First-principles data

According to PET-OMAD-S (machine-learned potential), Ag1 Au1 O1 (#67) (+0.8% [100] uniaxial strain) has a volume of 17 Å³/atom.

According to PET-OMat-S (machine-learned potential), HfTi3O8 (Cmmm) (+0.75% uniaxial strain along [010]) has a volume of 11 Å³/atom.

Experiment gives Ga2O3 (C2/m) at ambient pressure a volume of 10.44 Å³/atom (273 K, diffraction). At the PBEsol level, alpha-Ga2O3 (#167) (at 6 GPa) shows a volume of 9 Å³/atom.

In the lab, Ge1 S2 (I-42d) shows a volume of 22.88 Å³/atom (diffraction). At the PBE+D3(BJ) level, Ge1 S2 (#194) shows a volume of 18 Å³/atom.